According to r2SCAN meta-GGA, La2FePdO6(11-20) (R-3, no. 148) (11.3 Å film) (remark: not the ground state) has a work function of 4.91 eV.

According to r2SCAN meta-GGA, Mn2IrCo3Ga2 (P-4m2) has a lattice constant a of 4.100 Å and a lattice constant c of 5.794 Å.

At the PET-MAD-S 1.6 (machine-learned potential) level, HgZn2S2Te (Imm2, no. 44) shows a shear modulus (Hill average) of 23.44 GPa, a Young's modulus (Hill average) of 61.96 GPa, a Poisson's ratio (Hill average) of 0.321, a longitudinal speed of sound in a polycrystal of 3.858 km/s, a transverse speed of sound in a polycrystal of 1.979 km/s and an elastic Debye temperature of 228.2 K.

According to r2SCAN meta-GGA, the point defect Sb_Si (next to 3 Co, 5 Hf and 1 Si) in Hf3CoSi3 (C2/m, no. 12) (16.7% Sb) (remark: doubtful: the average over energy may be far from the value at the Fermi level itself, and can even change the other way) has a density of states within about 0.4 eV of the Fermi level of 0.445 states/eV per atom.

In experiments on bulk ScNbO4 (monoclinic wolframite-type, P2/c), the band gap is 4.8 eV (powder, UV-vis diffuse reflectance). According to r2SCAN meta-GGA, the (010) surface of ScNbO4 (C2/c) (15.7 Å film) (remark: doubtful: the cells may differ in a second way, such as a distortion that only some of them made, so their differences needn't come from the stated change) has a computed band gap of 3.77 eV.

At the r2SCAN meta-GGA level, Rb2OsCl4Br2 (I4/mmm, no. 139) shows a lattice constant a of 7.179 Å, a lattice constant c of 10.16 Å, a density of 4.202 g/cm³, a mean distance to the nearest neighbour of 2.654 Å and a shortest distance between two atoms of 2.341 Å.

According to DFT (PBEsol), PdNi2Sn (P4/mmm, no. 123) has an elastic constant C33 of 249.0 GPa, an elastic constant C44 of 103.3 GPa and a Poisson's ratio (Hill average) of 0.313.

At the HSE06 hybrid DFT level, the neutral point defect C_i in Mg3Y3IrAgCu (P3, no. 143) (27-atom cell, from the pure elements) (remark: doubtful: it includes the strain energy of another functional's geometry) shows a formation energy of 0.67 eV.

According to r2SCAN meta-GGA, Sc5Ir4Ga (P4/mmm) has a lattice constant a of 3.232 Å, a lattice constant c of 16.25 Å, a density of 10.40 g/cm³, a mean distance to the nearest neighbour of 2.785 Å and a shortest distance between two atoms of 2.758 Å.

At the r2SCAN meta-GGA level, the point defect Ga_Pt in L12 PtCu3 (1 in 8) shows a density of states within about 0.4 eV of the Fermi level of 0.304 states/eV per atom.

At the WC level, the (10-10) surface of Mg6Pt2Ag (P-3m1) (4.0 Å film) (remark: doubtful) shows a work function of 2.56 eV.

According to DFT (PBEsol), BeZn2Se2Te(11-20) (P3m1, no. 156) (9.9 Å film) has an ionization energy of 5.55 eV.

At the DFT (PBEsol) level, ordered Ta0.25Nb0.75Pt2 (Immm, no. 71) (remark: doubtful: the cell and its end members may not have kept one structure) shows an energy of mixing from TaPt2 and NbPt2 in the I4/mmm structure of 0.088 meV/atom.

According to PET-OMat-S (machine-learned potential), ScFe6Ge4 (R-3m) (remark: not the ground state) has a formation energy of -0.26 eV/atom.

At the DFT (PBEsol) level, FeCo3(11-20) (R-3m, no. 166) (6.2 Å film) shows a surface energy of 2.87 J/m2.

At the DFT (PBEsol) level, Sr4Cu4SOSe2F4 (I4mm) shows a mean electron effective mass of 0.30 m_e.